Calculated properties

Compound	Space group	Case	Method	Remark	Result	experiment
orthorhombic Cs2VI3F	Immm, orthorhombic	uniaxial strain ε = +2% along [010]	HSE	-	maximum atom-resolved spin moment 2.477 Bohr magnetons; E(ε) − E(0) 1.496 meV atom⁻¹; uniaxial stress σ (positive in tension) 0.623 GPa	-
tetragonal Rb2CrF5	P4/mmm, tetragonal	+3% equibiaxial strain in (001)	LDA	-	maximum atom-resolved spin moment 2.926 Bohr magnetons	-
NaMoTl2F6	Fm-3m	-	LDA	-	maximum atom-resolved spin moment 2.876 Bohr magnetons	-
CeOBr	P4/nmm	-	GGA-PBEsol	-	maximum atom-resolved spin moment 0.872 Bohr magnetons	-
orthorhombic MnSe	Pmc2_1, orthorhombic	lattice fixed to that of MnS	B3PW91	-	maximum atom-resolved spin moment 4.201 Bohr magnetons	-
tetragonal Tl2MnSnS4	I-42m, tetragonal	-	r²SCAN	doubtful: the result may have an error that comes from the set-up or the analysis	maximum atom-resolved spin moment 4.392 Bohr magnetons	-
trigonal DyMn2O6	P-31m, trigonal	-	HISS	-	maximum atom-resolved spin moment 5.508 Bohr magnetons	-
monoclinic Na2ScMnSe4	P2/m, monoclinic	-	M06-SX	-	maximum atom-resolved spin moment 4.329 Bohr magnetons	-
tetragonal Pd3FeZn2	P4/mmm, tetragonal	-	HSE	-	maximum atom-resolved spin moment 3.535 Bohr magnetons	-
monoclinic VF2Cl2	P2/c, monoclinic	pressure: 1.5 GPa	HISS	-	maximum atom-resolved spin moment 0.842 Bohr magnetons	-
tetragonal CsCoO2	P4/nmm, tetragonal	-	rev-vdW-DF2+U	not the ground state; doubtful: it relaxed to a cell whose proportions differ from the given one's by over 8%	maximum atom-resolved spin moment 3.009 Bohr magnetons	CsCoO2 (Cmce): ordered moment = 2.628 μB (for Co, 300 K, neutron powder diffraction)
monoclinic Na3TiCo2O6	C2/m, monoclinic	-	LDA+U	-	maximum atom-resolved spin moment 2.870 Bohr magnetons	-